Crystal, Symmetry, Case, Method, Remark, Result, expt.
orthorhombic Na9Sn4, "Cmcm, no. 63", biaxially strained by +3% in the (001) plane, PET-MAD-S 1.6 (machine-learned potential), -, mean atomic volume 29 Å^3/atom, unstrained Na9Sn4 (Cmcm): volume = 28.99 Å³/atom (diffraction)
TiO2, P3221, +2.4% biaxial strain in the (0001) plane, GFN1-xTB (tight binding), -, electron band mass 2.06 m₀, "unstrained TiO2 (anatase, I41/amd): electron mass = 1 m_e (approximate)"
tetragonal AuCuSn, "I4/mmm, no. 139", -, PBEsol+D3(BJ), -, DOS near E_F (about ±0.2 eV) 0.273 states/eV per atom, -
ScGaAl4N6, Cm, -, GGA-PBE, doubtful, harmonic average of the effective mass of holes over crystal directions 1.138 m₀, -